Simulation summary

PBEsol predicts that Cs2NaAsCl6 (Fm-3m) has a formation energy of -1.55 eV per atom. DD-r²SCANH predicts that BaBeSbH (P3m1) has a calculated smallest direct gap of 2.798 eV. PET-OMat-S (machine-learned potential) gives Ti7Ge (Pm-3) an elastic constant C11 of 139.4 GPa, an elastic constant C12 of 85.57 GPa and an elastic constant C44 of -1.74 GPa. In experiments on unstrained TiO2 (P42/mnm), the volume is 10.40 Å³/atom (diffraction). LDA+U gives TiO2 (Pna21) (-2% uniaxial strain along [010]) a volume of 24.3 Å³ per atom.